Calculated properties

Within HISS, Cu2ZnSiSe2Te2 [Fmm2] is found to have a volume of 23.9 Å³/atom.
Y4AsP2Se [P2/m] was studied in DFT (PBEsol), where its volume equals 22.7 Å³/atom.
Within r2SCAN+rVV10, WO2Cl2 [Pmc21] is found to have a volume of 23.5 Å³/atom.
Within BEEF-vdW, CuAg2C3N3S3 [Cm] is found to have a volume of 22.0 Å³/atom.
Within HISS+SOC, MgBePb2P2As2 [P1] is found to have a volume of 24.1 Å³/atom.
Within DFT (PBEsol), Al6As5Sb [P3m1] (ε_biax = +1.5% in the (0001) plane) is found to have a volume of 24.5 Å³/atom.
TiMo3 [Cmcm] was studied in r2SCAN meta-GGA, where its volume equals 15.6 Å³/atom.
Within HSE06 hybrid DFT, HgTl2PbBr4 [C2/m] is found to have a volume of 36.7 Å³/atom.
Within MACE-MPA-0+D3(BJ) (machine-learned potential), Al3GaGeAs2Se [Cm] is found to have a volume of 23.1 Å³/atom.
Ca4SnAs [P4/mmm] was studied in DFT (PBEsol), where its volume equals 31.0 Å³/atom.
Pt3Zn [Cmmm] was studied in r2SCAN-L, where its volume equals 15.2 Å³/atom. As measured, Pt3Zn (Pm-3m) has a volume of 14.75 Å³/atom (diffraction).
Within DFT-LDA, ordered AlAs0.25P0.75 [Pmm2] is found to have a volume of 20.6 Å³/atom.
NaLiO [F-43m] was studied in HISS, where its volume equals 11.1 Å³/atom.
MgSeO4 [Cmcm] was studied in r2SCAN meta-GGA, where its volume equals 12.0 Å³/atom.
Within r2SCAN meta-GGA, Ta2Nb2AsN3 [Pmm2] (+0.8% biaxial strain in the (001) plane) is found to have a volume of 12.5 Å³/atom.
Within r2SCAN meta-GGA, Sr2YSbO6 [C2/m] is found to have a volume of 14.1 Å³/atom.